DFT (PBEsol) run on Be4CuCo (#216) finished: formation energy = -0.16 eV per atom
r2SCAN meta-GGA run on orthorhombic Y3Ge5 finished: formation energy = -0.77 eV per atom
r2SCAN meta-GGA run on Rb2K4O (P21/m) finished: formation energy = -0.50 eV per atom
r2SCAN+rVV10 run on LaBN2 (Cmc21) finished: formation energy = -1.56 eV per atom
r2SCAN meta-GGA run on Pd3S4 (Fd-3m) finished: formation energy = -0.33 eV per atom
r2SCAN0 run on Cs2Hf3O6(O2) (P21/m) finished: formation energy = -2.96 eV per atom
r2SCAN meta-GGA run on Sn17Ge2 (P1) finished: formation energy = 0.13 eV per atom
r2SCAN+rVV10 run on PbBi3 (R-3m) finished: formation energy = 0.04 eV per atom
r2SCAN+rVV10 run on wurtzite BeO (#186) finished: formation energy = -3.02 eV per atom; vs measured: formation enthalpy -610.9 kJ/mol (hexagonal, 293 K)
r2SCAN+rVV10 run on TaC (P63/mmc) finished: formation energy = -0.71 eV per atom; vs measured: TaC (Fm-3m): formation enthalpy -144.1 kJ/mol, or -0.7467 eV/atom (compiled thermochemical value)
r2SCAN meta-GGA run on Lu3CaCO3 (#160) finished: formation energy = -2.53 eV per atom
r2SCAN meta-GGA run on Ca5Ge2N6 (#12) finished: formation energy = -0.92 eV per atom
OFR2 run on SnFe3 (#194) finished: formation energy = 0.06 eV per atom
r2SCAN meta-GGA run on IrW5C4 (#187) finished: formation energy = -0.17 eV per atom
r2SCAN meta-GGA run on LaZn2NbN4 (P3121) finished: formation energy = -0.93 eV per atom
r2SCAN+rVV10 run on In2AgLiTe4 (#82) finished: formation energy = -0.54 eV per atom
r2SCAN meta-GGA run on SnCu2S2Cl2 (#166) finished: formation energy = -0.59 eV per atom
r2SCAN meta-GGA run on ordered Ge0.5Si0.5OsS2 (#1) finished: formation energy = -0.32 eV per atom
r2SCAN meta-GGA run on Cd22Mg17Sb5N6 (#123) finished: formation energy = -0.39 eV per atom
r2SCAN+rVV10 run on AuZnCuI4 (#82) finished: formation energy = -0.29 eV per atom
r2SCAN meta-GGA run on InTi2N MAX phase finished: formation energy = -1.21 eV per atom
r2SCAN+rVV10 run on AlTlTe2 (#140) finished: formation energy = -0.55 eV per atom
r2SCAN meta-GGA run on GaTi3N (#221) finished: formation energy = -1.06 eV per atom
r2SCAN meta-GGA run on TaRbO3 (#227) finished: formation energy = -2.85 eV per atom